First-principles data

When perovskite-type Mn$_4$C (in the Mn$_4$N lattice) is calculated with GGA-PBE (remark: doubtful), the calculated E$_g$ is 0.00 eV.

When CdCu (Pm$\bar{3}$m, No. 221) ((001) in-plane biaxial strain of +1%) is calculated with optB88-vdW, the calculated E$_g$ is 0.00 eV.

When BaMgBi2Sb2 (Cm) is calculated with GGA-PBE, the calculated E$_g$ is 0.00 eV.

We ran GGA-PBE on TiNbMo2 (Imm2) (+0.8% uniaxial strain along [100]) and found that its calculated E$_g$ is 0.00 eV.

When VAlCu$_4$O$_8$ (P2/m, No. 10) is calculated with GGA-PBE, the calculated E$_g$ is 0.00 eV.

We ran DFT-LDA on ordered In$_{0.75}$Ga$_{0.25}$Se (P3m1, No. 156) (remark: doubtful: the gap is so narrow that the bands may be crossed or inverted) and found that its calculated E$_g$ is 0.11 eV.

As measured, HGaO2 (α, Pnma) has an optical gap of 5.27 eV (direct allowed transition, sol-gel dip-coated film on quartz, UV-VIS absorption). When alpha-HGaO$_2$ (Pnma, No. 62) (-0.75% strain applied along the [010] axis) is calculated with GGA-PBEsol, the calculated E$_g$ is 3.63 eV.

When Al$_2$TlKF$_8$ (Cmmm, No. 65) is calculated with HSE06@PBE, the calculated E$_g$ is 6.34 eV.

We ran r2SCAN meta-GGA on Nb$_2$Zr$_2$HfN$_5$ (R3m, No. 160) ((0001) in-plane biaxial strain of +0.8%) and found that its calculated E$_g$ is 0.00 eV.

When ordered LiTa$_{0.5}$Nb$_{0.5}$O$_3$ (R$\bar{3}$, No. 148) is calculated with HSE06@PBE, the calculated E$_g$ is 4.73 eV.

When ordered Mg$_{0.5}$Zn$_{0.5}$In$_2$O$_4$ (F$\bar{4}$3m, No. 216) is calculated with WC, the calculated E$_g$ is 1.39 eV.

When LiAgCl2 (R-3m) (-3% uniaxial strain along [0001], other dimensions held) is calculated with GGA-PBEsol, the calculated E$_g$ is 2.50 eV.

When ordered Cd$_{0.2}$Zn$_{0.8}$S$_{0.6}$Se$_{0.4}$ (R3m, No. 160) is calculated with r2SCAN meta-GGA, the calculated E$_g$ is 1.84 eV.

Measurements on unstrained HfO2 (P21/c) find a band gap of 5.9 eV. When rutile HfO$_2$ (P4$_2$/mnm, No. 136) (-3% strain applied along the [100] axis) is calculated with HSE06 hybrid DFT, the calculated E$_g$ is 5.73 eV.

We ran GGA-PBE on Al$_4$In$_3$P$_5$As$_2$ (Cm, No. 8) and found that its calculated E$_g$ is 1.14 eV.

We ran PBE0@PBE on Pb2ZrSnO6 (R3m) (+1.6% biaxial strain in the (0001) plane) (remark: doubtful: the step to a band edge, which was taken from another method's bands, may not hold here) and found that its calculated E$_g$ is 5.09 eV.